We ran r²SCAN-L on zincblende strontia and found that its mean atomic volume is 21.8 Å^3/atom. Measurements on SrO (Fm-3m) find a volume of 17.01 Å³/atom (diffraction). We ran SG4 on MgHgS2 (C2/m) (remark: doubtful) and found that its directionally averaged hole effective mass (harmonic mean) is 0.655 mₑ. When Ta2Al5Co (Cmmm) is calculated with PET-OMat-S (machine-learned potential) (remark: not the ground state), the formation energy per atom is -0.19 eV/atom. We ran r²SCAN+rVV10 on HfV4Se10 (P-3m1) and found that its min. optical phonon freq. at Γ (imag. as negative) is -143.2 cm-1. When Pd3In (Pm-3m) (+0.8% uniaxial strain along [110]) is calculated with SevenNet-0 (machine-learned potential) (remark: without LO-TO splitting), the highest Γ-point phonon frequency is 167 cm-1. We ran HSE03 on ScAgIn2 (Fm-3m) and found that its min. optical phonon freq. at Γ (imag. as negative) is 82.34 cm-1. We ran PBEsol+D3 on CsRbH2Cl4 (I422) (remark: doubtful) and found that its directionally averaged hole effective mass (harmonic mean) is 1.292 mₑ. We ran MN15 on NaAgYInI6 (R3) (+2% biaxial strain in the (0001) plane, other dimensions held) and found that its calculated minimum vertical band gap is 4.765 eV.